Calculated properties

HSE12s predicts that the (10-11) facet of ilmenite-type NaMnCl3 (slab thickness = 5.4 Å) has a net spin moment of 1.00 Bohr magnetons per atom.

vdW-DF-C09 gives Co3Ni2Ag3 (Cmmm, No. 65) a net spin moment of 0.77 Bohr magnetons per atom.

LDA predicts that a (0001) film of Sc4Ir2Si (about 15 Å thick (on the ordered crystal's own axes), with Ti for the outermost Sc) has a net spin moment of 0.00 Bohr magnetons per atom.

PBEsol predicts that Rh4CoGa5 (P4/mmm, No. 123) has a net spin moment of 0.04 Bohr magnetons per atom.

mBEEF predicts that the (010) surface of CrIr5 (Cmmm) (22.7 Å film) has a net spin moment of 0.22 Bohr magnetons per atom.

MVS gives the (001) facet of B1 NpS (slab thickness = 10.8 Å) a net spin moment of 1.96 Bohr magnetons per atom.

vdW-DF2 predicts that RuPd7Pt (Imm2, No. 44) (remark: doubtful) has a net spin moment of 0.53 Bohr magnetons per atom.

PBEsol predicts that Fe7Ni2 (P-3m1, No. 164) has a net spin moment of 2.15 Bohr magnetons per atom.

HSE06 gives the (110) surface of RhCo4Ga5 (P4/mmm) (8.2 Å film) a net spin moment of 0.61 Bohr magnetons per atom.

LDA gives the (101) facet of Fe8Si (I4/mmm, No. 139) (slab thickness = 9.3 Å) a net spin moment of 1.82 Bohr magnetons per atom.

PBEsol gives the (0001) surface of CaIrO3 (R-3) (9.7 Å film) a net spin moment of 0.20 Bohr magnetons per atom.

r2SCAN predicts that the (110) surface of Fe3Co2Ni (P4mm) (3.5 Å film) has a net spin moment of 2.26 Bohr magnetons per atom.

PBEsol predicts that the (110) facet of ScHfCoZn (P4mm, No. 99) (slab thickness = 6.7 Å) has a net spin moment of 0.00 Bohr magnetons per atom.

r2SCAN+rVV10 gives the (110) facet of Nb4CrN5 (I4/m, No. 87) (slab thickness = 9.7 Å) a net spin moment of 0.31 Bohr magnetons per atom.

r2SCAN gives CeAl (Cmcm, No. 63) a net spin moment of 0.49 Bohr magnetons per atom. In experiments on it, the saturation moment per atom is 0.8 μB (in a saturating field, 2 K, magnetisation at 140 kOe).

HSE03 gives a film, in (0001) orientation, of MnIr2Al4 (thickness: approx. 13 Å, indexing: ordered cell, substitution: Sn for outermost Al) a net spin moment of 0.52 Bohr magnetons per atom.

HSE06 predicts that Mn2FeCo5Ni12 (Pm) (remark: doubtful: the run may have ended in a false, metastable or unconverged electronic or spin state) has a net spin moment of 1.52 Bohr magnetons per atom.

PBEsol gives NdO2 (C2/m, No. 12) a net spin moment of 1.00 Bohr magnetons per atom.

PBEsol predicts that VSnO4 (Cmmm) has a net spin moment of 0.17 Bohr magnetons per atom.

HSE06+D3 predicts that a sheet of MnS6F2 (C2/m) (1 layer) (remark: not the ground state) has a net spin moment of 0.56 Bohr magnetons per atom.

HSE12s predicts that a nanosheet of MoTlOCl4 (C2, No. 5) (2-layer slab) has a net spin moment of 0.14 Bohr magnetons per atom.

HISS predicts that Li3CeSb2 (P-3m1, No. 164) has a net spin moment of 0.17 Bohr magnetons per atom.

PBEsol gives the (11-20) facet of CsFeGaF6 (P312, No. 149) (slab thickness = 10.8 Å) a net spin moment of 0.44 Bohr magnetons per atom.

r2SCAN gives the (100) facet of inverse trirutile Cr2WO6 (slab thickness = 9.1 Å) (remark: not the ground state) a net spin moment of 0.67 Bohr magnetons per atom.

HSE06 predicts that the (10-10) surface of MnNi5 (P-62m) (14.8 Å film) has a net spin moment of 1.34 Bohr magnetons per atom.

HSE12s gives the (100) facet of Ir3Co (Imm2, No. 44) (slab thickness = 5.4 Å) a net spin moment of 1.16 Bohr magnetons per atom.

r2SCAN gives MnPt4Co5 (P4/m, No. 83) a net spin moment of 1.49 Bohr magnetons per atom.

HSE06 gives the (11-20) surface of Cr2SbTe6 (P-31m) (3.5 Å film) (remark: not the ground state) a net spin moment of 0.78 Bohr magnetons per atom.

r2SCAN predicts that the (010) facet of Y2CoMnO6 (P21/c, No. 14) (slab thickness = 5.6 Å) has a net spin moment of 0.60 Bohr magnetons per atom.

HSE06 predicts that ThCr2Si2-type ErFe2Ge2 (I4/mmm, No. 139) has a net spin moment of 1.07 Bohr magnetons per atom.

r2SCAN predicts that the (10-11) facet of Eu2O2S (P-3m1, No. 164) (slab thickness = 5.9 Å) has a net spin moment of 2.40 Bohr magnetons per atom.

HSE06 gives the (010) facet of Sc2Mn2Ga2C (C2/m, No. 12) (slab thickness = 8.2 Å) a net spin moment of 1.06 Bohr magnetons per atom.